Formula; Space group; Case; experimental value; Theory; Remark; Result
BaTa2O3(AsO4)2; R32; -; -; DD-r2SCANH with spin-orbit coupling; -; minimum direct energy gap less the fundamental gap with the dielectric-dependent hybrid DD-r²SCANH 0.03 eV
Ba3Sb2O3; R-3; -; -; DFT-HSE06; -; computed VBM–CBM gap 1.33 eV
CaRu2GeN; Cmcm; -; -; DFT-r2SCAN; -; "density ρ 7.08 g/cm³; E_hull (compound itself excluded from the hull) -2 meV atom⁻¹; atomisation energy per atom 5.21 eV atom⁻¹; DOS at the Fermi level 0.51 per eV per atom"
delafossite CuCoO2; R-3m; (01-12) surface; -; the study of adsorption in HSE06 (starting from r2SCAN's structures); -; CO adsorption energy (HSE06) -0.81 eV
GaP with 10^17 zinc dopant atoms per cubic centimetre, synthesized at 900 °C with the anion share set to 0; -; -; -; VASP (PBEsol with hybrid band edges); -; "log₁₀(p/cm⁻³) 16.97; acceptor depth 0.0451 eV; common logarithm of the compensating charge per cubic centimetre 12.59; log10 dopant solubility [cm^-3] 18.71; μ − μ_sat -0.768 eV"
cuprous bromide; #194; -; -; r2SCAN+rVV10; -; magnetization M 0.00 μB/atom
Ni4HgB4; Pmmn; -; -; DFT-r2SCAN; -; magnetization M 0.00 μB/atom
Ba5O10Ta2; #5; -; -; DFT-r2SCAN; -; "density ρ 7.20 g/cm³; atomisation energy per atom 6.37 eV atom⁻¹"
Ca2Li2O3; #166; -; -; DFT-r2SCAN; no self-trapped carrier was found; energy gain on self-trapping of an excess electron 0.00 eV
AsBa2Pt2Si(102) surface; #4; -; -; DFT-r2SCAN; -; surface formation energy 0.67 J m-2
Cs5PtTe; #160; -; -; rev-vdW-DF2; -; magnetization M 0.00 μB/atom
CsCuS4Y2; #63; -; -; DFT-HSE06; -; computed smallest direct band-gap energy Eg,dir 2.03 eV
BiLaNTh; #129; -; -; DFT-r2SCAN; -; magnetization M 0.00 μB/atom
GaAs, doped with 10^17.4 cm⁻³ Zn, grown at 700 °C with anion share 0.38 and 10^−1 bar of hydrogen, annealed at 400 °C; -; -; -; VASP (PBEsol with hybrid band edges); in holes, at the solubility limit; log₁₀(doping limit/cm⁻³) 19.50
GaSb with 10^18.5 zinc dopant atoms per cubic centimetre, synthesized at 700 °C with the anion share set to 1; -; -; -; VASP (PBEsol); in holes, at the solubility limit; log₁₀(doping limit/cm⁻³) 20.81
Cu3NbS2Te2; #35; -; -; DFT-r2SCAN; -; cell volume per atom 23.5 Å^3/atom
CInMn3; #221; -; -; DFT-PBEsol; -; "density ρ 8.44 g/cm³; DOS at the Fermi level 0.77 per eV per atom"
SrSiF6; R-3; -; -; r2SCAN+U ΔSCF, scaled to measurement; -; estimated energy of the first 4f–5d absorption band of Eu²⁺ 3.56 eV
molybdic oxide; #161; -; MoO3 (orthorhombic alpha-MoO3, Pnma): smallest direct gap 3.2 eV (nanostructure, diffuse reflectance spectroscopy); DFT-HSE06; -; computed smallest direct band-gap energy Eg,dir 3.88 eV
ThNBr; P4/nmm; (001) surface; -; r2SCAN+D4; -; surface formation energy 0.18 J m-2
ITeZr; #59; -; -; r2SCAN+rVV10; -; magnetization M 0.00 μB/atom
α-aluminum trifluoride(01-12) surface; -; another cut; -; r2SCAN+rVV10; may be polar; surface formation energy 2.88 J m-2
O6ReTa(01-12) surface; #148; -; -; r2SCAN+rVV10; -; ionization energy 7.81 eV
Rh/Re(0001) at +1.5% strain, 180 °C; -; -; -; our DFT code (PBE); -; "d-band centre (εd) -1.97 eV; minimum exchange energy with the second layer 0.62 eV; energy of adsorption of CO on the surface -1.56 eV; M–CO stretching frequency of atop CO 449 cm^-1"